Calculated properties

- ScPt2Al (P63/mmc): PET-OMat-S (machine-learned potential) C44 44.91 GPa, Poisson's ratio (Voigt–Reuss–Hill average) 0.343, longitudinal wave speed cL in a polycrystal 4.366 km s⁻¹, isotropic aggregate VS 2.132 km s⁻¹, θD^el 275.5 K
- radium zinc tungsten oxide (Ra2ZnWO6) (Fm-3m): DFT-LDA wavenumber of the lowest-lying optical phonon at the Brillouin zone centre (negative if imaginary) 102.5 1/cm
- lithium thallium sulfide (LiTlS) (P3m1), +3.38% shear strain between [0001] and [1-100]: HSE06 hybrid DFT calculated band gap Eg 1.88 eV
- In5GaSe3S3 (P3m1), +0.75% biaxial strain in the (0001) plane: r2SCAN+D3(BJ) V/N 27.3 Å^3/atom
- intermetallic Sc4Fe3RuIn4 (Imm2): r2SCAN meta-GGA (remark: doubtful: the cell isn't fully relaxed) magnetic moment per atom 0.46 Bohr magnetons per atom
- intermetallic CuAl (Pnma): PET-OMat-S (machine-learned potential) V/N 14.1 Å^3/atom [observed: CuAl (C2/m): volume 14.03 Å³/atom (diffraction)]
- GaSc3N3As (P3m1): HSE12s wavenumber of the lowest-lying optical phonon at the Brillouin zone centre (negative if imaginary) 41.70 1/cm
- magnesium cadmium mercury telluride (MgCdHgTe3) (P3m1): PET-OMat-S (machine-learned potential) formation enthalpy -0.50 eV per atom
- Fe3Ge (Fm-3m), +1% biaxial strain in the (110) plane: DFT (PBEsol) (remark: without LO-TO splitting) ω_max(Γ) 269 1/cm
- Tl2SBr5Cl (I4mm): LAK V/N 30.7 Å^3/atom
- In2PAs (P21/m): r2SCAN meta-GGA formation enthalpy -0.23 eV per atom
- SrMg5 (P6/mmm): HISS (remark: without LO-TO splitting) ω_max(Γ) 281 1/cm
- LiCa2La3Co3Cu3 (C2): optB88-vdW mean density of states in a window of roughly ±0.4 eV centred on EF 0.720 states/eV per atom
- PtTe (R-3m), -0.8% biaxial strain in the (0001) plane: rVV10 mean density of states in a window of roughly ±0.2 eV centred on EF 0.511 states/eV per atom, mean carrier speed at the Fermi energy 7.355 10⁵ m/s, strain energy per atom 1.295 meV per atom, average of the two in-plane principal stresses (tension taken as positive) -1.070 GPa
- YBiOS2 (Ima2): r2SCAN+D3(BJ) CBM effective mass 0.26 m_e
- Ag2SiTeO6 (R3): MACE-MPA-0 (machine-learned potential) (remark: without LO-TO splitting) ω_max(Γ) 672 1/cm
- titanium molybdenum tantalum silicide (TiMo2TaSi4) (Pmm2), -1.5% uniaxial strain along [010]: PET-OMAD-S (machine-learned potential) (remark: without LO-TO splitting) ω_max(Γ) 441 1/cm
- NO2 (nitrogen dioxide) (Im-3), at 4 GPa: DFT-LDA V/N 9.7 Å^3/atom [observed: NO2 (Im-3) at ambient pressure: volume 12.94 Å³/atom (100 K, diffraction)]
- AlNbO4 (aluminum niobate) (Pnc2): SevenNet-0 (machine-learned potential) incompressibility 195 GPa
- Cu2CdSiS4 (Pmn21): r2SCAN meta-GGA unit-cell parameter a 7.611 angstrom, unit cell dimension b 6.440 angstrom, cell length c 6.239 angstrom, mass per unit volume 4.299 g/cc, nearest-neighbor distance averaged over all atoms 2.231 angstrom, shortest bond length from Cd to its first coordination sphere 2.537 angstrom [observed: a = 7.609, b = 6.481, c = 6.249 Å (single crystal, 296 K, single-crystal XRD, on the paper's own axes), density 4.258 g/cm³ (wurtz-stannite, 300 K, X-ray)]
- ordered K0.5Na0.5O3At (R3): optB88-vdW (remark: doubtful: it includes the strain energy of another functional's geometry) alloy formation enthalpy from the R3c parent compounds KO3At and NaO3At 15.01 meV per atom
- ordered Ba1.5Sr0.5ZnBiSb (Pm): PET-OMat-S (machine-learned potential) (remark: without LO-TO splitting) ω_max(Γ) 177 1/cm
- YAgTeSe (Cmm2): MACE-MPA-0 (machine-learned potential) Voigt–Reuss–Hill shear modulus 21.37 GPa, Hill Young's modulus EH 54.74 GPa, highest phonon frequency at q = 0 for the cell used in the calculation 159.6 1/cm, Poisson's ratio (Voigt–Reuss–Hill average) 0.281, longitudinal wave speed cL in a polycrystal 3.388 km s⁻¹, isotropic aggregate VS 1.871 km s⁻¹
- Zn3SeTe2 (Pmm2): PET-MAD-S 1.6 (machine-learned potential) (remark: without LO-TO splitting) ω_max(Γ) 216 1/cm